We ran PET-MAD-S 1.6+D3(BJ) (machine-learned potential) on triclinic C$_{18}$H$_4$F$_4$N$_4$S$_4$ (space group P-1) (P = 1.5 GPa) and found that its volume is 11.0 Å³/atom. When C18H4F4N4S4 (P-1) at ambient pressure is measured, the volume is 12.15 Å³/atom (93 K, diffraction).
We ran HSE06 hybrid DFT on orthorhombic Mn$_2$Ag$_5$Ga (space group Pbam) (remark: not the ground state) and found that its volume is 17.5 Å³/atom.
We ran SevenNet-0 (machine-learned potential) on trigonal ordered Ba$_{1.5}$Sr$_{0.5}$GeO$_3$ (space group P-3m1) and found that its volume is 19.5 Å³/atom.
When orthorhombic Li$_3$AsSSe$_3$ (space group Amm2) (Cm site ordering, fraction of unlike pairs = 42%) is calculated with MACE-MPA-0 (machine-learned potential) (remark: doubtful: it relaxed to a cell whose proportions differ from the given one's by over 8%), the volume is 24.1 Å³/atom.